DFT results

At the r2SCAN level, L10 iron platinum shows a magnetization M of 1.77 μ_B/atom. In the lab, it shows a net moment of 1.7 μB/atom.

According to PBEsol, Li2GaMnSe4 (P2/m, no. 10) has a magnetization M of 0.45 μ_B/atom.

At the r2SCAN level, C4H12CuN2O4 (P2_1/c, no. 14) (at 2 gigapascals) shows a magnetization M of 0.04 μ_B/atom.

According to PBEsol, molybdenum iron boride (P4/mbm, no. 127) (+2.4% (110) biaxial strain, out-of-plane dimension fixed) has a magnetization M of 0.37 μ_B/atom.